compound; symmetry; theory; B0 [GPa]; lab value
Sc₂InAlN₄; C2/m; PBE; 198; -
HfGeSn₂O₈; Immm; MACE-MPA-0 (machine-learned potential); 177; -
CsSrBr2Cl; Pm; PET-MAD-S 1.6 (machine-learned potential); 17; -
θ-TaN; P-6m2; PBE; 338; bulk modulus = 351 GPa (powder, in situ high-pressure X-ray diffraction)
IrCo₃Si₄; R3; GFN1-xTB (tight binding); 172; -
ordered Sn₀.₂₅Si₀.₅Ge₀.₂₅; Fmm2; PBE; 57; -
AlInGaPSb₂; C222₁; PET-MAD-S 1.6 (machine-learned potential); 54; -
NbWS₃Se; P3m1; PBE+D3(BJ); 60; -
AlCu; P4/mmm; r2SCAN; 128; -
In4GaSb4As; Imm2; SevenNet-0 (machine-learned potential); 38; -
ordered In₀.₅Ga₀.₅S; R3m; PET-MAD-S 1.6+D3(BJ) (machine-learned potential); 35; -
In₃Ga₃SbP₅; P31m; PET-OMat-S+D3(BJ) (machine-learned potential); 66; -
Hf₂Zr₂Si₄Se₃S; I4mm; PET-OMAD-S (machine-learned potential); 117; -
InAl₂GaO₆; R3; MACE-MPA-0+D3(BJ) (machine-learned potential); 201; -
TiSnSi₈C₁₀; Pm; GFN1-xTB (tight binding); 196; -
ordered NiGe₀.₅Si₀.₅; Pmm2; LDA; 184; -
chalcopyrite zinc germanium arsenide; I4̄2d; PBE; 60; -
InGaPAs; Pmm2; r2SCAN; 70; -
NaTlGeF₆; F4̄3m; PET-MAD-S 1.6 (machine-learned potential); 35; -
FePtNi₄; P3m1; SevenNet-0 (machine-learned potential); 246; -
Pd₄Ni₂Sn₂Ge; Pm; MACE-MPA-0 (machine-learned potential); 131; -
ordered Zn₀.₅Hg₀.₅S; Cm; Stillinger-Weber (force field); 72; -
Y₃InGa₃AlN₈; Pm; PET-MAD-S 1.6+D3(BJ) (machine-learned potential); 144; -
Ta₂WNbMo₂C₃N₃; Cm; PET-OMat-S (machine-learned potential); 324; -
magnesium molybdate; Cmcm; SevenNet-l3i5 (machine-learned potential); 55; -
CsScBr2Cl; P4/mmm; PBE; 29; -
Tl₂VCS; P6̄m2; PBEsol; 80; -
In₂AlGaO₆; R3; SevenNet-0 (machine-learned potential); 156; -
Mg₂SiGeAs₄; I4̄; r2SCAN; 63; -
Ti₄Fe₈Sn₃C; Pm3̄m; LDA; 233; -
La₂MnGa₆; Fm3̄m; MACE-MPA-0 (machine-learned potential); 60; -
CsRbMg2Cl6; P-6m2; PBE+D3(BJ); 17; -